DFT results

## Li$_{2}$InAlSe$_{2}$S$_{2}$ (space group C2, no. 5)
r2SCAN0 results
computed E$_{gap}$: 3.95 eV

## Hf$_{2}$N$_{2}$Se (space group P$\bar{3}$m1, no. 164)
HSEsol results
computed E$_{gap}$: 1.34 eV

## phosphorus trichloride (space group P$\bar{1}$, no. 2)
rVV10 results
computed E$_{gap}$: 3.33 eV

## PdAlSn (space group F$\bar{4}$3m, no. 216)
MS-B86bl results
computed E$_{gap}$: 0.00 eV

## HfTeSe (space group C2/m, no. 12)
HSE06+D3(BJ) results
computed E$_{gap}$: 0.35 eV

## BaIn$_{2}$ (space group Imma, no. 74)
HSE03 results
computed E$_{gap}$: 0.00 eV

## RbNa2H3 (space group Immm)
GGA-PBEsol results
computed E$_{gap}$: 2.92 eV

## InGa4N2As3 (space group R3m)
GGA-PBEsol results
computed E$_{gap}$: 0.00 eV

## MgBe4S2Se3 (space group R3m)
r²SCAN results
computed E$_{gap}$: 3.13 eV

## LiBiS$_{2}$ (space group R$\bar{3}$m, no. 166), biaxially strained by +1.5% in the (0001) plane
DD-r2SCANH results
computed E$_{gap}$: 2.11 eV

## K$_{2}$TeS$_{2}$ (space group Cmc2$_{1}$, no. 36)
HISS results
computed E$_{gap}$: 2.27 eV

## Ta$_{2}$NbAu (space group P4/mmm, no. 123)
GGA-PBEsol results
computed E$_{gap}$: 0.00 eV

## K3RbBr4 (space group Cmmm)
GGA-PBEsol results
computed E$_{gap}$: 4.29 eV

## In$_{5}$As$_{4}$Sb (space group R3m, no. 160), -1.5% axial strain in the [11$\bar{2}$0] direction
HSE results
computed E$_{gap}$: 0.00 eV

## GeSi3 (space group Cc)
MS-B86bl results
computed E$_{gap}$: 0.00 eV

## In$_{5}$Ga$_{2}$P$_{5}$As$_{2}$ (space group R3m, no. 160), +1.5% (0001) biaxial strain, out-of-plane dimension fixed
GGA-PBEsol results
remark: doubtful: the gap is so narrow that the bands may be crossed or inverted
computed E$_{gap}$: 0.06 eV

## Sc$_{3}$GaN$_{4}$ (space group Pmmn, no. 59)
GGA-PBEsol results
computed E$_{gap}$: 0.42 eV

## Sr$_{2}$CaO$_{3}$ (space group P$\bar{3}$m1, no. 164), +1% (0001) biaxial strain, out-of-plane dimension fixed
HSE results
computed E$_{gap}$: 4.82 eV

## ZrNb$_{3}$C$_{4}$ (space group Pmmm, no. 47)
HSE results
computed E$_{gap}$: 0.00 eV

## Pb4Ge3Si3 (space group Imm2), on the lattice of Sn4Ge3Si3
r2SCAN+rVV10 results
computed E$_{gap}$: 0.00 eV

## GaAl$_{2}$N$_{3}$ (space group I$\bar{4}$m2, no. 119), +2.4% axial strain in the [100] direction
LDA results
computed E$_{gap}$: 3.19 eV
experiment: GaAl2N3 (alloy, P63mc): band gap = 4.87 eV (film, optical transmittance and reflectance)

## Al$_{4}$GaN$_{5}$ (space group Immm, no. 71), biaxially strained by -2.4% in the (001) plane
GGA-PBEsol results
computed E$_{gap}$: 3.14 eV

## Al5As2P3 (space group R3m)
GW (G₀W₀@HSE06) results
computed E$_{gap}$: 2.29 eV

## Ba$_{4}$Zr$_{3}$PbO$_{12}$ (space group Im$\bar{3}$m, no. 229), -0.8% axial strain in the [111] direction
HSE results
computed E$_{gap}$: 4.02 eV

## LaAgZnAs$_{2}$ (space group P3m1, no. 156)
HSE results
computed E$_{gap}$: 0.81 eV

## hexagonal molybdenum ditelluride
DD-r2SCANH results
computed E$_{gap}$: 1.14 eV
experiment: band gap = 1.0 eV (indirect, bulk)

## TaFe$_{4}$Pd (space group F$\bar{4}$3m, no. 216)
HISS results
computed E$_{gap}$: 0.00 eV

## Ba$_{2}$Au$_{3}$Ge (space group Pmm2, no. 25)
BEEF-vdW results
computed E$_{gap}$: 0.00 eV

## ZrRhPtIn (space group I$\bar{4}$m2, no. 119)
r²SCAN results
computed E$_{gap}$: 0.00 eV

## NiSn (space group Pmmn, no. 59)
HSE results
computed E$_{gap}$: 0.00 eV

## Sr2MnSnO6 (space group I4/m)
r2SCAN+rVV10 results
computed E$_{gap}$: 1.33 eV

## In2Si2S3O3 (space group P1), -2% uniaxial strain along [001]
TPSS results
computed E$_{gap}$: 1.80 eV